Computed values

We ran HSE06 on rhombohedral ordered CdSe₀.₅S₀.₅ (R3m) (temperature: 300) and found that its lattice thermal conductivity along the c axis at 300 K (BTE, HSE06) is 10.17 W/mK. We ran HSE06 on monoclinic ZnSb₄O₉ (P2/c) (temperature: 300) and found that its lattice thermal conductivity along the c axis at 300 K (BTE, HSE06) is 4.30 W/mK. We ran HSE06 on monoclinic Rb₂InGe₄As₇ (Cm) (temperature: 300) and found that its lattice thermal conductivity along the c axis at 300 K (BTE, HSE06) is 0.76 W/mK. When monoclinic SrSnGeO₅ (C2/c) (temperature: 300) is calculated with HSE06, the lattice thermal conductivity along the c axis at 300 K (BTE, HSE06) is 3.60 W/mK. We ran HSE06 on orthorhombic YAlGeO₅ (Pbam) (temperature: 300) and found that its lattice thermal conductivity along the c axis at 300 K (BTE, HSE06) is 11.40 W/mK. When 2H-SnS₂ (P3̄m1) (temperature: 300) is calculated with HSE06+D3, the lattice thermal conductivity along the c axis at 300 K (BTE, HSE06) is 3.24 W/mK. Experimentally, SnS2 (P-3m1) has a thermal conductivity of 3.45 W/(m K) (nanostructure, 16 nm, in the basal plane, 295 K, microfabricated thermoelectric measurement platform). We ran HSE06+D3 on beta-GaS (P6₃/mmc) (temperature: 300) and found that its lattice thermal conductivity along the c axis at 300 K (BTE, HSE06) is 4.39 W/mK. Experimentally, it has a thermal conductivity of 10 W/(m K) (single crystal, in the basal plane, 295 K, steady-state heat flow). We ran HSE06 on tetragonal Ga₄GeSb₂Te (I4̄2m) (temperature: 300, grain: 1) and found that its lattice thermal conductivity along the c axis at 300 K (BTE, HSE06) is 12.00 W/mK. When tetragonal ordered Mg₀.₂₅Zn₀.₇₅Se (I4̄2m) (temperature: 300, grain: 1) is calculated with HSE06, the lattice thermal conductivity along the c axis at 300 K (BTE, HSE06) is 12.92 W/mK. When ZnAlPSe (Pmm2) (temperature: 300, grain: 20) is calculated with HSE06, the lattice thermal conductivity along the c axis at 300 K (BTE, HSE06) is 17.12 W/mK. We ran HSE06 on tetragonal AgCu₂SbS₄ (I4̄2m) (temperature: 300) and found that its lattice thermal conductivity along the c axis at 300 K (BTE, HSE06) is 1.69 W/mK. We ran HSE06 on tetragonal Y₂Be₂SiO₇ (P4̄2₁m) (temperature: 300) and found that its lattice thermal conductivity along the c axis at 300 K (BTE, HSE06) is 7.60 W/mK. We ran HSE06 on orthorhombic AgZnGaTe₃ (C222₁) (temperature: 300) and found that its lattice thermal conductivity along the c axis at 300 K (BTE, HSE06) is 3.32 W/mK. When trigonal ordered Hg₀.₅Cd₀.₅S (P3m1) (temperature: 300) is calculated with HSE06, the lattice thermal conductivity along the c axis at 300 K (BTE, HSE06) is 2.57 W/mK. We ran HSE06 on orthorhombic CdPt₃O₆ (Cmmm) (temperature: 300) and found that its lattice thermal conductivity along the c axis at 300 K (BTE, HSE06) is 57.37 W/mK. We ran HSE06 on YS2 (P21/c) (temperature: 300) and found that its lattice thermal conductivity along the c axis at 300 K (BTE, HSE06) is 2.82 W/mK. We ran HSE06+D3 on orthorhombic TiGeTe₄ (Cmc2₁) (temperature: 300) and found that its lattice thermal conductivity along the c axis at 300 K (BTE, HSE06) is 3.30 W/mK. We ran HSE06 on tetragonal CuMgInTe₃ (I4̄2d) (temperature: 300) and found that its lattice thermal conductivity along the c axis at 300 K (BTE, HSE06) is 4.56 W/mK and its κL enhancement of the isotopically pure crystal over natural abundance at 300 K in HSE06 is 1.54 %. We ran HSE06 on triclinic AlVO₄ (P1̄) (temperature: 300) and found that its lattice thermal conductivity along the c axis at 300 K (BTE, HSE06) is 7.44 W/mK. We ran HSE06 on monoclinic Ag₂CdSiS₄ (Pc) (temperature: 300) and found that its lattice thermal conductivity along the c axis at 300 K (BTE, HSE06) is 0.75 W/mK. When Cd6PtO8 (Fm-3m) (temperature: 300) is calculated with HSE06, the lattice thermal conductivity along the c axis at 300 K (BTE, HSE06) is 4.70 W/mK. When chalcopyrite ZnSnP₂ (I4̄2d) (temperature: 300) is calculated with HSE06, the lattice thermal conductivity along the c axis at 300 K (BTE, HSE06) is 38.90 W/mK. When it is measured, the thermal conductivity is 4.2 W/(m K) (polycrystal, 300 K, flash thermal diffusivity). When rhombohedral Mg₂GaSbO₆ (R3) (temperature: 300) is calculated with HSE06, the lattice thermal conductivity along the c axis at 300 K (BTE, HSE06) is 12.77 W/mK. We ran HSE06 on wurtzite MgTe (P63mc) (temperature: 300) and found that its lattice thermal conductivity along the c axis at 300 K (BTE, HSE06) is 17.28 W/mK. When Cu2ZnSiTe2S2 (Fmm2) (temperature: 300) is calculated with HSE06, the lattice thermal conductivity along the c axis at 300 K (BTE, HSE06) is 3.67 W/mK. We ran HSE06+D3 on monoclinic MgSb₂Se₄ (C2/m) (temperature: 300) and found that its lattice thermal conductivity along the c axis at 300 K (BTE, HSE06) is 0.97 W/mK. We ran HSE06 on orthorhombic ordered Hg₀.₂₅Zn₀.₇₅O (Pmn2₁) (temperature: 300) and found that its lattice thermal conductivity along the c axis at 300 K (BTE, HSE06) is 7.17 W/mK. We ran HSE06 on rhombohedral Mg₃Ga₂S₆ (R3) (temperature: 300) and found that its lattice thermal conductivity along the c axis at 300 K (BTE, HSE06) is 6.20 W/mK. We ran HSE06 on monoclinic SbO₂F (Cc) (temperature: 300) and found that its lattice thermal conductivity along the c axis at 300 K (BTE, HSE06) is 9.05 W/mK. We ran HSE06 on orthorhombic Ba₂ZnSb₂ (Ibam) (temperature: 300) and found that its lattice thermal conductivity along the c axis at 300 K (BTE, HSE06) is 1.55 W/mK. When monoclinic La₂MgGeO₆ (P2₁/c) (temperature: 300) is calculated with HSE06, the lattice thermal conductivity along the c axis at 300 K (BTE, HSE06) is 3.76 W/mK. When tetragonal ZnBeTe₂ (I4̄2d) (temperature: 300) is calculated with HSE06, the lattice thermal conductivity along the c axis at 300 K (BTE, HSE06) is 15.44 W/mK.